CuNbO3 in C2/m, +2% biaxial strain in the (001) plane by r2SCANh => calculated minimum direct band gap 1.953 eV, E_strained − E_unstrained 3.812 meV per atom, average in-plane normal stress (+ tensile, − compressive) 2.186 GPa; vs experiment: unstrained CuNbO3 (C2/m): smallest direct gap = 2.09 eV (powder, diffuse reflectance)
In3Ga2As4Sb in R3m, at 4.5 GPa by DFT-r2SCAN => lowest zone-center optical phonon frequency (negative if imaginary) 24.14 cm-1
tetragonal Ti2Rh2BiAs in #115 by MGGAC => calculated band gap 0.90 eV
rhombohedral KAuF6 (potassium hexafluoroaurate) in #148 by DFT-PBEsol => static dielectric constant κ 6.9
monoclinic Ca2LaN2 in #12 by DFT-r2SCAN => mean atomic volume 22.3 Å3/atom
hexagonal Ti2AgNiAl2 in #187 by DFT-r2SCAN => ΔE_f -0.30 eV per atom
IO2F in Cc, +3% biaxial strain in the (010) plane, other dimensions held by GW (G0W0 from r2SCAN) => calculated minimum direct band gap 4.058 eV
triclinic NS2O in #2, at 8 GPa by DFT-r2SCAN => calculated band gap 1.44 eV
cubic Cu3AsS4 in #215, -1% uniaxial strain along [110] by DFT-HSE06 (remark: doubtful) => calculated band gap 0.37 eV; vs experiment: unstrained Cu3AsS4 (Pmn21): band gap = 1.24 eV
monoclinic Ti2ZnSn in #12 by rev-vdW-DF2 => density of states N(E) averaged over approximately E_F ± 0.4 eV 0.797 states/eV per atom
Ga2B2N2SbAs in Cm by RPA@r2SCAN => ΔE_f -0.12 eV per atom
trigonal Sb2GaN2As in #156 by HSEsol (remark: without LO-TO splitting) => top zone-centre optical mode 557 cm-1